First-principles data

Formula & Space group & Case & Method & Remark & Result & experimental value \\
\hline
YInP2 & P4/mmm & - & DFT-PBEsol & - & density of states within about 0.2 eV of the Fermi level 0.362 states/eV per atom; mean Fermi velocity 5.506 10⁵ m/s & - \\
SrCaHfIrO6 & I-4 & +2.25% uniaxial strain along [100], other dimensions held & DFT-PBEsol & - & density of states within about 0.2 eV of the Fermi level 0.457 states/eV per atom; spin polarisation near the Fermi level -45.13 %; largest spin moment on one atom 0.504 μB; energy relative to the unstrained cell 4.517 meV/atom; uniaxial stress, positive in tension 5.444 GPa & - \\
rock-salt AsY & - & - & DFT-PBEsol & - & density of states within about 0.2 eV of the Fermi level 0.117 states/eV per atom; Drude plasma energy (mean over directions) 2.556 eV; resistivity times mean free path, ρλ (mean over directions) 55.12 10⁻¹⁶ Ω m² & - \\
hexagonal HfN & P6$_3$/mmc & started as P63/mmc & WC & - & density of states within about 0.2 eV of the Fermi level 0.254 states/eV per atom & - \\
trigonal C$_2$Ge$_2$Si$_3$Ta & P3m1 & - & DFT-PBE & - & density of states within about 0.2 eV of the Fermi level 0.367 states/eV per atom & - \\
tetragonal CuO & P4$_2$/mmc & - & DFT-PBEsol & - & density of states within about 0.2 eV of the Fermi level 0.557 states/eV per atom; mean Fermi velocity 2.983 10⁵ m/s; shear modulus (Hill average) 23.35 GPa; Young's modulus (Hill average) 66.88 GPa; elastic constant C11 220.8 GPa; elastic constant C12 87.98 GPa & CuO (C2/c): shear modulus 47 GPa (polycrystal, measured elastic data extrapolated to full density), Young's modulus 125 GPa (polycrystal, measured elastic data extrapolated to full density) \\
cubic BiTe & Fm-3m & - & LAK & - & density of states within about 0.2 eV of the Fermi level 0.830 states/eV per atom & - \\
rhombohedral GeN$_2$Ti & R-3m & - & DFT-PBE & doubtful & density of states within about 0.2 eV of the Fermi level 0.138 states/eV per atom & - \\
tetragonal CuO$_2$Sr & - & - & r²SCAN+rVV10 & - & density of states within about 0.2 eV of the Fermi level 0.173 states/eV per atom; mean Fermi velocity 6.929 10⁵ m/s & - \\
monoclinic Al$_2$AsGa$_2$N$_2$P & P2 & +1.5% biaxial strain in the (001) plane & DFT (r2SCAN) & doubtful & density of states within about 0.2 eV of the Fermi level 0.065 states/eV per atom & - \\
CuSe & Fm-3m & - & DFT (r2SCAN) & - & density of states within about 0.2 eV of the Fermi level 0.511 states/eV per atom; mean Fermi velocity 8.328 10⁵ m/s; energy relative to the P63/mmc structure 69.63 meV/atom & - \\
rhombohedral KMn$_2$O$_3$Rb & R-3m & at 3 GPa & PBEsol+U & - & density of states within about 0.2 eV of the Fermi level 0.352 states/eV per atom; spin polarisation near the Fermi level 59.54 %; largest spin moment on one atom 4.262 μB & - \\
tetragonal CNVW & I-4m2 & - & DFT-PBEsol & - & density of states within about 0.2 eV of the Fermi level 0.655 states/eV per atom; spin polarisation near the Fermi level 5.67 %; largest spin moment on one atom 0.368 μB & - \\
hexagonal SZr & P6$_3$/mmc & - & LDA (VWN) & doubtful & density of states within about 0.2 eV of the Fermi level 0.364 states/eV per atom; mean Fermi velocity 4.416 10⁵ m/s & - \\
tetragonal Al$_2$Pt & P4/mmm & - & DFT-PBE & - & density of states within about 0.2 eV of the Fermi level 0.425 states/eV per atom; mean Fermi velocity 8.146 10⁵ m/s & - \\
PbGe2C & R3m & - & LAK & - & density of states within about 0.2 eV of the Fermi level 0.065 states/eV per atom & - \\